Computed values

According to r2SCANh, In$_{16}$CdSr$_{15}$O$_{40}$ (space group P1) has a formation energy of -2.30 eV/atom.
At the r2SCAN+rVV10 level, Cs2GaF5 (space group Pnma) shows a formation energy of -3.11 eV/atom.
According to hybrid DFT (HSE06), Ba3Ga4O9 (space group P-1) has a formation energy of -2.40 eV/atom.
At the DFT (r2SCAN) level, Zr$_{4}$CN (space group Imma) shows a formation energy of -1.03 eV/atom.
According to hybrid DFT (HSE06), CsCuMgS2 (space group I-4m2) has a formation energy of -1.18 eV/atom.
At the DFT (r2SCAN) level, ordered Mg$_{0.2}$Hg$_{0.4}$Cd$_{0.4}$Te (space group I$\bar{4}$m2) shows a formation energy of -0.52 eV/atom.
At the DFT (r2SCAN) level, terbium rhodium germanide (TbRh₂Ge₂) (space group I4/mmm) shows a formation energy of -0.97 eV/atom.
According to r2SCAN+U, Fe2TiO5 (space group C2/c) has a formation energy of -2.27 eV/atom. As measured, Fe2TiO5 (pseudobrookite, Cmcm) has a formation enthalpy of -1753.5 kJ/mol (298 K).
At the DFT (r2SCAN) level, V3GeN (space group Amm2) (no spin) shows a formation energy of -0.81 eV/atom.
At the DFT (r2SCAN) level, Zr36Ga12CO12 (space group Pmm2) (no spin) shows a formation energy of -1.46 eV/atom.
According to r2SCAN+rVV10, Ga$_{2}$Ta$_{3}$N (space group P4$_{1}$32) has a formation energy of -0.66 eV/atom.
According to r2SCAN+rVV10, K$_{2}$P$_{3}$ (space group Fmmm) has a formation energy of -0.56 eV/atom.
At the DFT (r2SCAN) level, Cr4Al (space group I4/m) shows a formation energy of -0.11 eV/atom.
According to r2SCAN+U, CoCa$_{2}$SbO$_{6}$ (space group P2$_{1}$/c) has a formation energy of -2.30 eV/atom.
According to r2SCAN+rVV10, NiTa$_{2}$Se$_{4}$ (space group P$\bar{3}$m1) has a formation energy of -0.73 eV/atom.
According to DFT (r2SCAN), AlPrLa (space group P6$_{3}$/mmc) has a formation energy of -0.26 eV/atom.
According to r2SCAN+rVV10, Hg$_{8}$PdAs$_{15}$ (space group P1) has a formation energy of 0.05 eV/atom.
According to r2SCAN+D4, chalcostibite CuSbS2 (space group Pnma) has a formation energy of -0.33 eV/atom. As measured, it has a formation enthalpy of -126.9 kJ/mol (powder, 298 K, EMF with a Cu+ solid electrolyte).
According to r2SCAN+rVV10, Ag2HgGeTe3S (space group P1) has a formation energy of -0.13 eV/atom.
According to r2SCAN+rVV10, Sn$_{8}$TiHg$_{7}$Ag$_{16}$Se$_{8}$S$_{24}$ (space group Cm) has a formation energy of -0.31 eV/atom.
According to DFT (r2SCAN), Fe$_{3}$Zr (space group R$\bar{3}$m) has a formation energy of -0.14 eV/atom.
According to r2SCAN+rVV10, Cd$_{3}$CaO$_{4}$ (space group Cmmm) has a formation energy of -1.82 eV/atom.
According to DFT (r2SCAN), Zn$_{6}$Ru (space group Fm$\bar{3}$m) has a formation energy of -0.16 eV/atom.
According to DFT (r2SCAN), CuNi$_{6}$Cr (space group P4/mmm) has a formation energy of 0.03 eV/atom.